Computed values

PBE run on ordered PbS0.5Se0.5, sheet finished: calculated E_g (direct) = 1.350 eV
HSE06@PBE run on alpha-tin(II) selenide, shear strain of +3.6% between the [001] and [100] directions (remark: doubtful: the step to a band edge, which was taken from another method's bands, may not hold here) finished: calculated E_g (direct) = 1.197 eV; vs experiment: unstrained SnSe (orthorhombic (GeS-type, Pnma)): smallest direct gap 1.07 eV (single crystal, 20 K, photoreflectance)
GW (G₀W₀@PBE) run on ZrSnO4 (space group P-3m1, #164), +0.75% (0001) biaxial strain finished: calculated E_g (direct) = 3.514 eV
AM05 run on Cu2GaAlO4 (space group P-3m1, #164) finished: calculated E_g (direct) = 2.066 eV